Calculations on the (111) surface of Ta3Si2 in P4/mbm with r²SCAN+rVV10 yield an E_surf of 2.58 J/m2.

With r2SCAN, we obtain for Sc6Ni2Al in Immm a computed Eg of 0.00 eV.

With r²SCAN+rVV10, we obtain for SnLi2Se3 in Cc an average volume per atom of 25.2 Å3/atom. Experiment gives SnLi2Se3 (Cc) a volume of 25.08 Å³/atom (173 K, diffraction).

With r²SCAN, of the electrons alone, at long wavelengths, we obtain for GaAl2N3 in Cm a Δn of 0.039 and an index of refraction of 2.136. In experiments on GaAl2N3 (alloy, P63mc), the refractive index is 2.174 (film, in the basal plane, prism coupling at 632.8 nm).

With r2SCAN, we obtain for NaMg(SO4)F·2H2O (001) in P21/m an E_surf of 0.29 J/m2.

Calculations on Zn2MgTe3 in Imm2 (temperature: 300) with r2SCAN yield a c-axis phonon thermal conductivity κph at T = 300 K (Boltzmann transport equation, r²SCAN meta-GGA) of 13.09 W/m-K.

With r²SCAN+rVV10, from the Fermi surface, we obtain for CoTe (cobalt(II) telluride) in P63/mmc an average plasma frequency of 2.09 eV.

With r²SCAN's bands fitted to HSE06's (with spin-orbit coupling), we obtain for Zn2Ge2AsP3 in C2 an input bandgap (HSE06+SOC) of 1.81 eV.